Calculated properties

Formula, Space group, Case, expt., Theory, Result
zinc-blende GaAs, -, +2% biaxial strain in the (001) plane, unstrained GaAs (F-43m): volume = 22.59 Å³/atom (diffraction), bond-order (force field), cell volume per atom 23.2 Å^3/atom
Zr3SrBa2O9, Pmm2, -, -, r²SCAN, calculated direct band gap 4.022 eV